According to DFT (PBE), tetragonal PrAlO2S (space group P4/mmm) (at the lattice parameters of PrTiO2S) (remark: doubtful) has a near-Fermi-level density of states (DOS, window half-width ≈ 0.2 eV) of 1.363 states/eV per atom.

At the DFT (r2SCAN) level, trigonal WAlN2 (space group P3m1) (biaxially strained by +1.5% in the (0001) plane) shows a near-Fermi-level density of states (DOS, window half-width ≈ 0.2 eV) of 0.690 states/eV per atom and a Fermi-surface average of vF of 2.322 10⁵ m/s.

In the lab, unstrained BaFe2As2 (I4/mmm) shows a volume of 20.43 Å³/atom (293 K, diffraction). According to MACE-MPA-0 (machine-learned potential), Ba-122 (Ba122) (biaxially strained by +1.2% in the (001) plane) has a mean atomic volume of 19.7 Å³ per atom.

At the DFT (r2SCAN) level, InBAsSb (space group P3m1) shows an enthalpy of formation of 0.13 eV/atom.

At the DFT (PBE) level, orthorhombic PtNiGeSi (space group Pmn21) shows a lattice parameter a of 3.567 angstrom, a unit-cell edge length b of 5.509 angstrom, a lattice parameter c of 5.974 angstrom, a density of 10.03 g cm⁻³, a mean nearest-neighbour distance of 2.394 angstrom and a minimum first-shell distance around Ni of 2.433 angstrom.

According to r2SCAN+D3(BJ), orthorhombic Mo3WS8 (space group Imm2) (biaxially strained by +2% in the (010) plane) has a maximum distance from S to its first-shell neighbors of 2.426 angstrom and an out-of-plane strain normal to (010) of -0.725 %.

At the r2SCAN+SOC level, tetragonal ThCu2Ge2 (space group I4/mmm) shows a near-Fermi-level density of states (DOS, window half-width ≈ 0.2 eV) of 0.314 states/eV per atom.

According to DFT (PBEsol), orthorhombic FeCo3 (space group Cmmm) has a mean atomic volume of 10.6 Å³ per atom.

Measurements on NaCd4As3 (R-3m) find a = 4.455, c = 33.681 Å (200 K, diffraction). At the DFT (r2SCAN) level, rhombohedral NaCd4As3 (space group R-3m) shows a density of 5.894 g cm⁻³, a mean nearest-neighbour distance of 2.742 angstrom, a lattice parameter a of 4.474 angstrom, a lattice parameter c of 34.00 angstrom and an average distance from the Na site to its 12 nearest neighbors of 3.351 angstrom.

At the DFT (PBEsol) level, α-quartz-type carbon dioxide (10 GPa) shows a relative volume variation of -4.639 %.

According to rigid-ion Morse (force field), rhombohedral Mg2Zn3O5 (space group R3m) (biaxially strained by -2% in the (10-10) plane) has an E(ε) − E(0) of 4.890 meV atom⁻¹ and a mean in-plane stress σ∥ (positive = tensile) of -3.263 GPa.

At the DFT (PBEsol) level, cubic LiAuCuAl (space group F-43m) shows a density of 8.979 g cm⁻³, a mean nearest-neighbour distance of 2.605 angstrom, a lattice parameter a of 6.017 angstrom and an average distance from the Cu site to its 8 nearest neighbors of 2.605 angstrom.